Computed values

HSE06 gives orthorhombic Cu2CdGeS2Se2 [Fmm2] a volume per atom of 21.7 Å3/atom. HSE12 predicts that tetragonal Ni5SiP [P4/mmm] has a volume per atom of 10.8 Å3/atom. r2SCAN predicts that orthorhombic TaRu [Cmmm] has a volume per atom of 15.7 Å3/atom. Experiment gives TaRu (P4/mmm) a volume of 15.79 Å³/atom (diffraction). HSE06 predicts that monoclinic Nb3W2Mo [P2/m] (under uniaxial strain of +2.25% in the [001] direction) has a volume per atom of 16.7 Å3/atom. PET-OMAD-S (machine-learned potential) predicts that tetragonal Ta3Nb4 [I4/mmm] has a volume per atom of 17.6 Å3/atom. LDA gives monoclinic ZrBiSe [C2/m] a volume per atom of 23.6 Å3/atom. AM05 gives BaCuSn3 [I4mm] a volume per atom of 26.1 Å3/atom. r2SCAN gives trigonal MgCd3Hg2Te6 [P3m1] (under uniaxial strain of +1.2% in the [1-100] direction) a volume per atom of 35.3 Å3/atom.